Calculated properties

Crystal; Symmetry; Case; experiment; Functional; V/N [Å3/atom]
Ba2ScNbO6; P4/mmm; -; -; MACE-MPA-0 (machine-learned potential); 14.6
Cd2SSe; P3m1, trigonal; -; -; MACE-MPA-0 (machine-learned potential); 28.2
hafnium tin oxide HfSnO4; Cmmm, orthorhombic; -; -; PW91; 12.7
Mn2Fe2PdNi3 intermetallic; P4mm, tetragonal; -; -; PBEsol; 11.9
w-AlN; -; -; volume = 10.43 Å³/atom (diffraction); MEAM (force field); 10.4
yttrium oxide Y2O3; P42/mcm, tetragonal; -; Y2O3 (Ia-3): volume = 14.91 Å³/atom (diffraction); PBEsol; 15.6
ScAlO3; R3c; -; ScAlO3 (Pnma): volume = 9.30 Å³/atom (283 K, diffraction); SevenNet-0 (machine-learned potential); 10.1
hafnium tantalum carbide Hf2Ta3C5; R-3m, rhombohedral; -; -; SevenNet-l3i5 (machine-learned potential); 11.7
scandium indium gallium oxide Sc2InGaO6; R3, rhombohedral; +2% biaxial strain in the (11-20) plane; -; PBEsol; 11.6
PtPdSi2; Pmn21; -; -; r2SCAN; 14.9
sodium lithium selenide Na5LiSe6; P-62m, hexagonal; at 6 GPa; -; PBEsol; 20.7
β-tridymite O2Si; -; -0.8% biaxial strain in the (10-10) plane; unstrained O2Si (P63/mmc): volume = 15.23 Å³/atom (diffraction); PET-MAD-S 1.6 (machine-learned potential); 16.8
PbSnSTe; P4/mmm; at 1 GPa; -; r2SCAN; 29.6
lead hafnium titanium oxide Pb2HfTiO6; P4/mmm, tetragonal; at 10 GPa; -; PBE; 12.7
barium bismuth niobium oxide Ba2BiNbO6; P4/mmm, tetragonal; at 2.5 GPa; -; r2SCAN+D3(BJ)-ATM; 15.4
O4SiSn; P63mc, hexagonal; -; -; SevenNet-0+D3(BJ) (machine-learned potential); 22.7
GeO8Si3; Fmm2, orthorhombic; at 3 GPa; -; PBEsol; 18.1
SeSnTe; P3m1, trigonal; -; -; PBE+D3(BJ); 27.1
SSeSn; P21/m, monoclinic; -1.6% biaxial strain in the (100) plane; -; PBE+D3(BJ); 23.6
potassium lanthanum hafnium oxide KLaHf2O6; Amm2, orthorhombic; -; -; PBEsol; 13.6
ZnGeSi2O7; C2; -; -; rigid-ion Morse (force field); 10.4
brookite O2Ti; Pbca, orthorhombic; -0.8% biaxial strain in the (010) plane; unstrained O2Ti (Pbca): volume = 10.72 Å³/atom (diffraction); GFN1-xTB (tight binding); 9.5
MnCuF4; Cmmm; -; -; PET-OMat-S (machine-learned potential); 12.5
S7SeW4; P3m1, trigonal; at 0.5 GPa; -; SevenNet-0+D3(BJ) (machine-learned potential); 17.5